## Ge2C (P3m1), on the lattice of Si2C
PBEsol results
mean density of states in a window of roughly ±0.4 eV centred on EF: 0.128 states/eV per atom

## GeSSe, sheet
PET-OMat-S (machine-learned potential) results
formation enthalpy: -0.16 eV/atom

## GaInO3 (Cm, #8)
RPBE results
theoretical minimum vertical band gap: 1.405 eV
lab value: GaInO3 (β-Ga2O3 type, C2/m): band gap = 3.3 eV (approximate)

## Au7Ag3Sn2Bi3 (P3m1, #156), pressure: 4.5 GPa
optB88-vdW results
mean density of states in a window of roughly ±0.4 eV centred on EF: 0.340 states/eV per atom

## YIn2N3 (P-3m1, #164)
r2SCAN+rVV10 results
lowest zone-center optical phonon frequency (negative if imaginary): 103.9 cm⁻¹

## Li3Bi (P6_3/mmc, #194)
vdW-DF2 results
remark: without LO-TO splitting
highest optical phonon frequency at Γ: 391 cm⁻¹

## TiNb4VN6 (Pmm2)
PET-OMAD-S (machine-learned potential) results
formation enthalpy: -1.30 eV/atom

## PdNi7Si8 (Pm, #6)
MACE-MPA-0 (machine-learned potential) results
Hill-averaged shear modulus GH: 70.98 GPa
VRH Young's modulus: 185.8 GPa

## ZrRu2Nb2N5 (Imm2)
MACE-MPA-0 (machine-learned potential) results
atomic volume: 10.9 Å³/atom

## ZrMo3N4 (P2/m)
PET-MAD-S 1.6 (machine-learned potential) results
atomic volume: 10.6 Å³/atom

## TiCrI6 (R3, #146)
rVV10 results
net spin moment: 0.50 Bohr magnetons per atom

## ScInSiGeO7 (P1, #1), +2.4% (001) biaxial strain
PBEsol results
theoretical minimum vertical band gap: 3.165 eV

## IrAu2CdZn4 (R-3m, #166)
MACE-MPA-0 (machine-learned potential) results
formation enthalpy: -0.12 eV/atom

## HfSi7C8 (P3m1, #156)
PET-OMAD-S (machine-learned potential) results
remark: without LO-TO splitting
highest optical phonon frequency at Γ: 897 cm⁻¹

## Co3ZnF8 (P2/m, #10), uniaxial strain ε = +1.5% along [010]
PBE results
unit-cell edge length a: 4.708 Å
lattice parameter b: 3.270 Å
unit-cell edge length c: 9.416 Å
crystallographic density Dx: 4.516 g/cc
avg. NN distance rNN: 2.024 Å
shortest F nearest-neighbour distance: 2.016 Å

## ScAl3N4 (P3m1, #156), pressure: 4 GPa
LDA results
direction-averaged hole mass mh (harmonic mean): 1.294 m_0

## SrScSn2Si2 (Amm2, #38), -0.5% (001) biaxial strain
PBEsol results
mean density of states in a window of roughly ±0.2 eV centred on EF: 0.438 states/eV per atom
mean in-plane stress (negative in compression): -0.561 GPa

## CuAu-ordered GaAlAs2
LAK results
atomic volume: 23.7 Å³/atom

## InGaAlN3 (Cm)
PBEsol results
formation enthalpy: -0.65 eV/atom

## RuFeCTe (Pmn2_1, #31)
PBEsol results
unit-cell edge length a: 3.205 Å
lattice parameter b: 6.371 Å
unit-cell edge length c: 5.748 Å
crystallographic density Dx: 8.392 g/cc
avg. NN distance rNN: 2.035 Å

## WReSSe3, two-dimensional structure
r²SCAN results
mean density of states in a window of roughly ±0.2 eV centred on EF: 0.391 states/eV per atom

## SrSb2O6 (P-31m), on the lattice of SrBi2O6
MS2 results
electron band mass: 0.38 m_0

## InB3P4 (Amm2)
r²SCAN results
theoretical electronic band gap: 0.00 eV

## full-Heusler Co2FeAl
SevenNet-0 (machine-learned potential) results
formation enthalpy: -0.40 eV/atom
lab value: Co2FeAl (alloy, Pm-3m): formation enthalpy = -90 kJ/mol, or -0.2332 eV/atom (298 K, high-temperature direct synthesis calorimetry)

## MgSn3O4 (Pmm2, #25), pressure: 4.5 GPa
rev-vdW-DF2 results
atomic volume: 15.8 Å³/atom

## CdIn2Se4 (I-42m, #121), +2.4% (001) biaxial strain
MACE-MPA-0 (machine-learned potential) results
atomic volume: 31.2 Å³/atom

## ZrV3O8 (C2/m), -1% uniaxial strain along [010]
PET-OMat-S (machine-learned potential) results
E_strained − E_unstrained: 0.925 meV atom⁻¹
uniaxial tensile stress (negative in compression): -2.681 GPa

## Ru2N (R-3m, #166)
PBE results
formation enthalpy: 0.54 eV/atom

## ZrTaPdZn (P4mm, #99)
PBEsol results
crystallographic density Dx: 10.89 g/cc
avg. NN distance rNN: 2.785 Å
unit-cell edge length a: 3.383 Å
unit-cell edge length c: 5.916 Å
mean distance between the palladium site and the 14 closest atoms: 2.999 Å

## In2Ga2PAs3 (Pm, #6)
MACE-MPA-0+D3(BJ) (machine-learned potential) results
atomic volume: 24.9 Å³/atom

## CoAgTe4 (P2/m, #10), -0.75% (001) biaxial strain
rev-vdW-DF2 results
unit-cell edge length a: 5.166 Å
lattice parameter b: 3.894 Å
unit-cell edge length c: 7.352 Å
crystallographic density Dx: 7.615 g/cc
avg. NN distance rNN: 2.598 Å
shortest Co nearest-neighbour distance: 2.543 Å

## zinc-blende AlP (F-43m), +2.25% shear strain between [110] and [001]
PBE+D3 results
remark: doubtful
electron band mass: 0.32 m_0